Calculated properties

Compound	Space group	Case	Functional	Remark	Result	lab value
triclinic InBi$_{2}$AsTa$_{4}$O$_{16}$	P1	-	rVV10	doubtful	harmonic average of the effective mass of holes over crystal directions 3.764 m₀	-
h-MgO	P6$_{3}$/mmc	(11$\bar{2}$0) biaxial strain, ε = +1.5%	mBJ	-	calculated E$_{g}$ 5.63 eV	unstrained MgO (Fm-3m): band gap = 7.8 eV (direct)
trigonal Ta$_{2}$TiSi$_{2}$C$_{5}$	P3m1	(11$\bar{2}$0) biaxial strain, ε = -3%	HSE06 hybrid DFT	-	near-Fermi-level density of states (DOS, window half-width ≈ 0.2 eV) 0.148 states/eV per atom; E$_{strained}$ − E$_{unstrained}$ 27.70 meV/atom; mean in-plane stress (negative in compression) -11.83 GPa	-
orthorhombic SiO$_{2}$	C222$_{1}$	uniaxially strained by +4.5% along [001], zero transverse strain	PET-MAD-S 1.6 (machine-learned potential)	doubtful: the cell's symmetry or starting geometry may have kept it from a lower structure	E$_{strained}$ − E$_{unstrained}$ 5.714 meV/atom; longitudinal stress in uniaxial tension (+) or compression (−) 1.777 GPa	-
trigonal Y$_{3}$Sb$_{2}$Te	P$\bar{3}$m1	-	DFT (PBEsol)	-	near-Fermi-level density of states (DOS, window half-width ≈ 0.2 eV) 0.300 states/eV per atom; shear modulus (VRH average) 38.01 GPa; Young's modulus (Voigt–Reuss–Hill average) 95.47 GPa; C11 113.8 GPa; C12 33.28 GPa; C13 49.31 GPa	-
tetragonal Ti$_{2}$CuPb	P4/mmm	-	AM05	-	near-Fermi-level density of states (DOS, window half-width ≈ 0.2 eV) 1.058 states/eV per atom; average Fermi velocity 2.940 10⁵ m/s	-
monoclinic Mg$_{3}$Te$_{2}$S	Cc	(001) biaxial strain, ε = +1.5%	DFT-LDA	-	E$_{strained}$ − E$_{unstrained}$ 3.016 meV/atom; mean in-plane stress (negative in compression) 1.131 GPa	-
tetragonal CuGeP$_{2}$	I$\bar{4}$2d	(001) biaxial strain, ε = -1%	HSE06 hybrid DFT	-	near-Fermi-level density of states (DOS, window half-width ≈ 0.2 eV) 0.443 states/eV per atom; E$_{strained}$ − E$_{unstrained}$ 0.880 meV/atom; mean in-plane stress (negative in compression) -0.726 GPa	-
In2Al3As3P2	R3m	+1% biaxial strain in the (0001) plane	GFN1-xTB (tight binding)	-	volume per atom 23.5 A^3/atom	-
orthorhombic BaMg$_{2}$O$_{3}$	Immm	external pressure of 2 GPa	HSE06+BSE	-	E$_{B}$ of the lowest-lying direct exciton 0.532 eV; refractive index at 589 nm including excitonic effects 2.014	-
rhombohedral WSTe	R3m	-	SevenNet-0+D3(BJ) (machine-learned potential)	without LO-TO splitting	maximum zone-center phonon frequency (no LO-TO splitting) 351 cm⁻¹	-
ZrTiPd	P4/nmm	+0.8% biaxial strain in the (001) plane	DFT (PBEsol)	without LO-TO splitting	maximum zone-center phonon frequency (no LO-TO splitting) 290 cm⁻¹	-
CaCdSn	P63mc	on the lattice of SrCdSn	r2SCAN meta-GGA	-	min. optical phonon freq. at Γ (imag. as negative) 62.55 cm⁻¹	-
RhPt2Zn	Cmmm	-1.5% biaxial strain in the (001) plane	r2SCAN meta-GGA	-	near-Fermi-level density of states (DOS, window half-width ≈ 0.2 eV) 0.743 states/eV per atom; average Fermi velocity 5.265 10⁵ m/s; mean in-plane stress (negative in compression) -6.628 GPa	-
monoclinic NaY$_{2}$AgSe$_{4}$	P2/m	external pressure of 4 GPa	DFT (PBEsol)	without LO-TO splitting	maximum zone-center phonon frequency (no LO-TO splitting) 231 cm⁻¹	-
rhombohedral CaCd$_{2}$Zn$_{2}$Te$_{5}$	R3m	-	HSE06 hybrid DFT	without LO-TO splitting	maximum zone-center phonon frequency (no LO-TO splitting) 230 cm⁻¹	-
tetragonal SnO$_{2}$	I4/m	-	r2SCAN meta-GGA	-	volume per atom 15.1 A^3/atom	SnO2 (P42/mnm): volume = 11.92 Å³/atom (diffraction)
MgZn2S3	P63mc	-	DD-PBE0	-	calculated E$_{g}$ 3.96 eV	-
orthorhombic ordered Cd$_{0.25}$Mg$_{0.75}$Te	Pmm2	-	HSE06 hybrid DFT	-	B$_{0}$ 38 GPa	-
tetragonal FeIr$_{2}$Rh	I$\bar{4}$m2	external pressure of 6 GPa	HSE06 hybrid DFT	-	volume per atom 13.4 A^3/atom	-
Ca2Zn4S5Se	P3m1	-	MACE-MPA-0 (machine-learned potential)	without LO-TO splitting	maximum zone-center phonon frequency (no LO-TO splitting) 347 cm⁻¹	-
orthorhombic TaW$_{2}$Mo	Imm2	-	r2SCAN meta-GGA	-	ΔH$_{f}$ -0.10 eV per atom	-
Ti2VBi	P4/mmm	-	OFR2	-	volume per atom 17.4 A^3/atom	-
hexagonal YNbN$_{2}$	P6$_{3}$/mmc	-	optB86b-vdW	-	near-Fermi-level density of states (DOS, window half-width ≈ 0.2 eV) 0.016 states/eV per atom	-